| Compound | Space group | Method | Remark | Result | observed |
|---|---|---|---|---|---|
| GdZrTc4 | P-3m1 | DFT-r2SCAN | the magnetic order is undecided | max. atomic moment 7.12 μB; spontaneous magnetization 0.00 T; absolute spin polarisation at the Fermi level 0.0 %; FM stabilisation energy against the most favourable competing order -1 meV per magnetic atom | - |
| RbPdHg3 | P63/mmc, hexagonal | r2SCAN+rVV10 | - | ΔEf -0.24 eV per atom | - |
| RuOF3 | Cc, monoclinic | DFT-r2SCAN | - | ρ 4.39 g/cc; E_hull (compound itself excluded from the hull) 111 meV/atom; cohesive energy Ec 3.95 eV per atom | - |
| CaMnCr2O6 | Amm2, orthorhombic | r2SCAN+U | - | ΔEf -2.48 eV per atom | - |
| Li4ZnF6 | R3, rhombohedral | DFT-r2SCAN | - | ΔEf -2.98 eV per atom | - |
| MnWO4 | P63mc | DFT-PBE | - | cell volume per atom 27.7 Å³ per atom | MnWO4 (P2/c): volume 11.53 Å³/atom (diffraction) |
| LiCu3HfSe4 | P-43m, cubic | DFT-HSE06 | - | calculated minimum direct band gap 2.89 eV | - |
| Gd3Ta2N6 | I4/mmm | DFT-r2SCAN | - | shear modulus 92 GPa; E-modulus 237 GPa | - |